Simulation summary

compound, space group, system, method, cell volume per atom [A^3/atom], expt.
Ca3SeTe2, P-3m1, -, MACE-MPA-0 (machine-learned potential), 30.6, -
Fe2AlGe, P4/mmm, -, DFT (PBEsol), 11.4, -
CaMg₂Te₃, #164, -, PBEsol+D3, 27.4, -
MgSe₃Zn₂, #119, (001) in-plane biaxial strain of -2%, PET-OMat-S (machine-learned potential), 24.3, -
AlCuPdRh, #216, pressurized to 3 GPa, PET-MAD-S 1.6 (machine-learned potential), 13.0, -
hcp Mg, -, -, CHGNet 0.3.0 (machine-learned potential), 22.8, volume = 23.24 Å³/atom (diffraction)
InTiZnZr, #99, -, r2SCAN-L, 18.7, -
HfN, #189, -, r2SCAN meta-GGA, 12.7, HfN (Fm-3m): volume = 11.53 Å³/atom (diffraction)
LaCuIn, P63/mmc, -, DFT (PBEsol), 23.1, -
Ca₂O₅Zn₃, #160, -, MACE-MPA-0 (machine-learned potential), 14.6, -
Ag₂BGaSe₃Te, #1, -, PET-OMAD-S+D3(BJ) (machine-learned potential), 21.5, -
Ba3Sb2O8, R-3m, -2.4% biaxial strain in the (0001) plane, PBEsol+D3, 16.4, -
CuSbSn₂, #166, -, DFT (PBEsol), 23.2, -
InY₃Zn₂, #123, -, DFT (PBEsol), 23.0, -
At₂Ca, #164, -, HSE06+D3, 44.8, -
LaZn3Si, P4mm, -, vdW-DF3-opt1, 18.3, -
ilmenite O₃SnZn, -, -, DFT (PBEsol), 11.5, -
CaGeO₃, #148, -, PBE0, 11.6, CaGeO3 (Pnma): volume = 10.32 Å³/atom (diffraction)
GaIn₃N₅Sc, #160, -, HSE06 hybrid DFT, 14.4, -
Ir₃Re, #194, -, AM05, 14.0, -
Cu₃Ni, #123, -, EAM (force field), 11.7, -
Ag₂NiO₄Pd, #10, (001) in-plane biaxial strain of -1%, r2SCAN meta-GGA, 12.4, -
OZn, #186, -, PET-OMat-S (machine-learned potential), 12.4, -
H₄Lu₂S₂Sr, #139, "ε_[100] = -0.5%, uniaxial", DFT-LDA, 13.7, -